Computed values

Crystal & Space group & System & Method & Remark & Bulk modulus B [GPa] & experiment \\
\hline
β-cobalt & - & - & optB88-vdW & - & 217 & bulk modulus = 182 GPa (300 K) \\
NiPdRhFe & Pmmm, #47 & - & PET-OMat-S (machine-learned potential) & - & 158 & - \\
SnZrO$_4$ & Cmmm, #65 & - & DFT (PBEsol) & - & 199 & - \\
ZrSi$_5$N$_8$ & Pm, #6 & - & GFN1-xTB (tight binding) & - & 153 & - \\
inverse perovskite strontium lithium hydride & Pm$\bar{3}$m, #221 & - & DFT (PBE) & - & 42 & - \\
Te$_2$MoO$_9$ & P$\bar{3}$m1, #164 & - & PET-OMat-S (machine-learned potential) & - & 173 & - \\
Y$_4$PSe$_3$ & Pm$\bar{3}$m, #221 & cell parameters taken from Y$_4$PTe$_3$ & SevenNet-l3i5 (machine-learned potential) & - & 32 & - \\
SiGe & P$\bar{6}$m2, #187 & - & Tersoff (force field) & - & 86 & - \\
Co$_7$Pd & Fmmm, #69 & - & PET-OMat-S (machine-learned potential) & - & 177 & - \\
BiScBa$_2$O$_6$ & P4/mmm, #123 & - & MACE-MPA-0 (machine-learned potential) & - & 107 & - \\
SnRuSr$_2$O$_6$ & P4/mmm, #123 & - & MACE-MPA-0 (machine-learned potential) & - & 152 & - \\
Mo & Im-3m & - & DFT-LDA & doubtful & 292 & bulk modulus = 273 GPa (bcc) \\